DFT results

* TiCo$_3$Ga$_4$ in P4/mmm, #123: r2SCAN density 8.372 g/cm³, mean distance to the nearest neighbour 2.500 Å, lattice constant a 2.816 Å, lattice constant c 12.59 Å, mean distance from the Ti site to its 14 nearest neighbours 2.878 Å
* Si$_3$GeC$_6$ in Cm, #8, biaxially strained by +1.5% in the (100) plane, cell otherwise fixed: LDA calculated smallest direct gap 1.067 eV
* SrAl2C2 in P-3m1: r2SCAN hole mass (harmonic mean over directions) 0.458 m_e, shear modulus (Hill average) 108.4 GPa, Young's modulus (Hill average) 251.1 GPa, elastic constant C11 275.6 GPa, elastic constant C12 45.62 GPa
* CsSbO$_2$ in C2/c, #15: HSE06 energy of formation -1.52 eV per atom
* MnSnN$_2$ in I$\bar{4}$2d, #122: PET-OMat-S (machine-learned potential) (remark: not the ground state) shear modulus (Hill average) 43.75 GPa, Young's modulus (Hill average) 117.5 GPa, elastic constant C11 150.9 GPa, elastic constant C12 106.5 GPa, elastic constant C13 110.6 GPa, elastic constant C33 168.8 GPa
* Sn2NbTe2 in I4/mmm: r2SCAN+D3(BJ) elastic constant C33 59.65 GPa, elastic constant C44 15.21 GPa, Poisson's ratio (Hill average) 0.254
* SrAgSn in Imm2, #44: OFR2 calculated band gap 0.00 eV
* Ga$_5$As$_3$Sb$_2$ in I$\bar{4}$m2, #119: HSE06 calculated band gap 0.86 eV [expt.: GaAs0.6Sb0.4 (alloy, F-43m): band gap = 0.95 eV (298 K, E0 transition; flash-evaporated films and bulk samples, optical measurement)]
* CuSbSe in Pmn21: r2SCAN+rVV10 density of states within about 0.2 eV of the Fermi level 0.331 states/eV per atom
* CsTl$_2$InCl$_6$ in R3, #146, cell parameters taken from CsK$_2$InCl$_6$: r2SCAN+rVV10+SOC calculated smallest direct gap 3.768 eV
* monoclinic ZrO2 in P21/c, at 15 GPa: HSE06 calculated band gap 5.93 eV [expt.: ZrO2 (P21/c) at ambient pressure: band gap = 5.5 eV]
* MgRuGa in I4mm, #107: PBEsol lowest optical phonon at the zone centre (negative if imaginary) 168.7 cm⁻¹
* Zn6MgS6Se in R3m: PET-OMat-S (machine-learned potential) shear modulus (Hill average) 29.49 GPa, Young's modulus (Hill average) 76.83 GPa, elastic constant C11 113.6 GPa, elastic constant C12 44.41 GPa, elastic constant C13 36.43 GPa, elastic constant C33 122.5 GPa
* H$_2$InI$_3$Br$_2$ in P1, #1: r2SCAN+D3(BJ) volume 34.2 Å³ per atom
* TaRu$_2$Ag in I$\bar{4}$m2, #119: r2SCAN energy of formation 0.17 eV per atom
* 2H-tungsten telluride, uniaxial strain ε = -0.8% along [0001]: r2SCAN+rVV10 calculated band gap 0.95 eV [expt.: WTe2 (1T'): band gap = 0.06 eV (monolayer, film, epitaxial, approximate, spin-orbit gap, STS and ARPES)]
* zinc-blende cuprous iodide, pressurized to 2 GPa: GFN1-xTB (tight binding) calculated band gap 2.73 eV [expt.: CuI (F-43m) at ambient pressure: band gap = 2.95 eV]
* BaLaZn$_2$Sn$_2$ in P$\bar{3}$m1, #164, cell parameters taken from BaSrZn$_2$Sn$_2$: PBEsol resistivity at 300 K 102.9 μΩ cm
* NbV$_3$O$_{10}$ in Pm, #6: rVV10 transverse speed of sound in a polycrystal 3.320 km/s, elastic Debye temperature 470.0 K
* InTiGa$_2$ in P4/mmm, #123: r2SCAN energy of formation -0.19 eV per atom
* BaAl2Te4 in Cccm: PBEsol static permittivity 10.6
* Ru$_3$Zn in P4/mmm, #123: HSE06 bulk modulus 250 GPa
* HfSiC$_2$ in P6$_3$mc, #186: MS-PBEl mean electron mass 0.34 electron masses
* TaSiC$_2$ in R3m, #160: PBEsol elastic constant C13 109.6 GPa, elastic constant C33 401.3 GPa, elastic constant C44 49.45 GPa, Poisson's ratio (Hill average) 0.308, longitudinal speed of sound in a polycrystal 6.466 km/s, transverse speed of sound in a polycrystal 3.407 km/s